According to HSE06@PBE, zinc-blende MgSe (F-43m) has a calculated bandgap of 3.56 eV. When MgSe (F-43m) is measured, the band gap is 4.05 eV (zinc blende, 300 K).

At the DFT-PBEsol level, Hf2TaNb2CN4 (Cm) shows a calculated bandgap of 0.00 eV.

According to r2SCAN0, ZrHf2GeO8 (Pmm2) has a calculated bandgap of 6.59 eV.

According to optB88-vdW, the (11-20) surface of B2NP (R3m) (7.3 Å film) has a calculated bandgap of 0.41 eV.

At the DFT-PBEsol level, Ta2O5 (Pmmn) shows a calculated bandgap of 2.18 eV. As measured, Ta2O5 (phase not stated) has a band gap of 4.0 eV.

At the PBE+D3(BJ) level, a 2D slab of Janus SnSSe (2 layers) shows a calculated bandgap of 0.81 eV. In the lab, SnSSe (alloy, P-3m1) shows a band gap of 1.59 eV (nanostructure, diffuse reflectance).

According to HSE06@PBE, a (11-20)-oriented surface of ferroelectric LiNbO3 (R3c) (10.3 Å film) has a calculated bandgap of 5.07 eV. As measured, bulk LiNbO3 (ferroelectric, R3c) has an optical gap of 3.78 eV (direct, optical absorption).

At the DFT (LDA) level, a (100)-oriented surface of NbTi (Cmmm) (9.7 Å film) shows a calculated bandgap of 0.00 eV.

At the DFT-PBEsol level, H4MnO2Br2 (C2/m) (remark: not the ground state) shows a calculated bandgap of 1.46 eV.

According to HSE06@PBE, a (100)-oriented surface of ZnO (P42/mnm) (8.3 Å film) has a calculated bandgap of 2.91 eV. In experiments on bulk ZnO (hexagonal, P63mc), the band gap is 3.3 eV.

At the hybrid DFT (HSE06) level, a 2D slab of WMoSSe3 (Cm) (2 layers) shows a calculated bandgap of 1.65 eV.

At the DFT-PBE level, a (11-20)-oriented surface of ZrSiC2 (P63mc) (6.7 Å film) shows a calculated bandgap of 0.83 eV.